Simulation summary

[EAM (force field)] CoPd2Fe in P2/m, No. 10 (remark: without LO-TO splitting): top optical phonon = 259 cm⁻¹
[PBE] TiWAl6 in P4/mmm, No. 123 (remark: without LO-TO splitting): top optical phonon = 364 cm⁻¹
[PET-OMat-S (machine-learned potential)] MgMnF4 in Cmmm, No. 65 (remark: without LO-TO splitting): top optical phonon = 473 cm⁻¹
[MACE-MPA-0 (machine-learned potential)] Al8P2Bi3Sb3 in P3m1, No. 156 (remark: without LO-TO splitting): top optical phonon = 390 cm⁻¹
[BLYP] ε-diindium trisulfide, (0001) biaxial strain, ε_∥ = +2.4%, ε_⊥ = 0 (remark: without LO-TO splitting): top optical phonon = 271 cm⁻¹ [lab value: unstrained In2S3 (beta, I41/amd): highest zone-centre phonon 368 cm⁻¹ (300 K, Raman)]
[PW91] moly disulfide, 2D sheet, uniaxially strained by +0.75% along a shortest lattice vector (remark: without LO-TO splitting): top optical phonon = 455 cm⁻¹
[PBEsol] zinc-blende ZnTe, under biaxial strain of +0.8% in the (001) plane (remark: without LO-TO splitting): top optical phonon = 180 cm⁻¹ [lab value: unstrained ZnTe (zinc blende, F-43m): highest zone-centre phonon 177 cm⁻¹ (single crystal, 300 K, off-resonance Raman)]
[PET-OMat-S (machine-learned potential)] TiPdSi2 in Pmmm (remark: without LO-TO splitting): top optical phonon = 345 cm⁻¹
[MACE-MPA-0 (machine-learned potential)] GaBNP in P3m1, No. 156 (remark: without LO-TO splitting): top optical phonon = 594 cm⁻¹
[PBE+D4] In3PAsSb in Cm, No. 8 (remark: without LO-TO splitting): top optical phonon = 304 cm⁻¹
[SevenNet-l3i5 (machine-learned potential)] CaSnHf2O6 in P4/mmm (remark: without LO-TO splitting): top optical phonon = 764 cm⁻¹
[SevenNet-l3i5 (machine-learned potential)] RuTaO4 in Cmmm (remark: without LO-TO splitting): top optical phonon = 698 cm⁻¹
[PBEsol] NiCuAl2 in P4/mmm, No. 123 (remark: without LO-TO splitting): top optical phonon = 356 cm⁻¹
[r²SCAN] CsCl-type CoGa (remark: doubtful: differences from other cells or methods may come from unequal k-meshes, smearings or other settings; without LO-TO splitting): top optical phonon = 244 cm⁻¹
[r²SCAN] Ta2NbN3 in R32, +1.6% biaxial strain in the (10-10) plane (remark: without LO-TO splitting): top optical phonon = 577 cm⁻¹
[PBE] Ru3Ni in P-6m2, No. 187, under biaxial strain of +1% in the (0001) plane (remark: without LO-TO splitting): top optical phonon = 268 cm⁻¹
[PET-MAD-S 1.6 (machine-learned potential)] Li2NbBiO6 in R-3, No. 148, under biaxial strain of -1% in the (11-20) plane (remark: without LO-TO splitting): top optical phonon = 801 cm⁻¹
[LDA] ZrSSe, 2D sheet, isotropic in-plane strain of +3% (remark: without LO-TO splitting): top optical phonon = 306 cm⁻¹
[SevenNet-0 (machine-learned potential)] TaMoC2 in P4/mmm, No. 123 (remark: without LO-TO splitting): top optical phonon = 432 cm⁻¹
[PW91] w-boron nitride in P63mc, No. 186, under biaxial strain of -2.25% in the (0001) plane (remark: without LO-TO splitting): top optical phonon = 1148 cm⁻¹ [lab value: unstrained BN (hexagonal, P63/mmc): highest zone-centre phonon 1370 cm⁻¹ (Lorentz oscillator parameters from literature infrared data)]
[PBE] AlSn in P63/mmc, No. 194 (remark: without LO-TO splitting): top optical phonon = 324 cm⁻¹
[rVV10] arsenious sulfide in C2/m, No. 12 (remark: without LO-TO splitting): top optical phonon = 323 cm⁻¹
[MACE-MPA-0 (machine-learned potential)] Eu3Pt4In4 in I-43m, No. 217 (remark: without LO-TO splitting): top optical phonon = 222 cm⁻¹
[PBE] germanium(II) iodide, 2D sheet, at the lattice parameters of SnI2 (remark: without LO-TO splitting): top optical phonon = 150 cm⁻¹
[PBEsol] InAlN2 in P3m1 (remark: without LO-TO splitting): top optical phonon = 707 cm⁻¹
[PET-OMat-S (machine-learned potential)] Ni3Pb2 in R-3m (remark: without LO-TO splitting): top optical phonon = 208 cm⁻¹
[PET-OMat-S (machine-learned potential)] CdMnS2 in Cm, No. 8 (remark: without LO-TO splitting): top optical phonon = 289 cm⁻¹
[revPBE] antiperovskite Sc3AlC (remark: without LO-TO splitting): top optical phonon = 445 cm⁻¹
[PBEsol] ScBiO2Te in I4mm, No. 107, under biaxial strain of -1% in the (110) plane (remark: without LO-TO splitting): top optical phonon = 491 cm⁻¹
[SevenNet-l3i5 (machine-learned potential)] InLiO in P4/mmm, No. 123, under biaxial strain of -0.75% in the (001) plane (remark: without LO-TO splitting): top optical phonon = 423 cm⁻¹
[MACE-MPA-0 (machine-learned potential)] zinc tin trioxide in R32, No. 155 (remark: without LO-TO splitting): top optical phonon = 630 cm⁻¹
[MACE-MPA-0 (machine-learned potential)] Na2CdSiO4 in C2221 (remark: without LO-TO splitting): top optical phonon = 877 cm⁻¹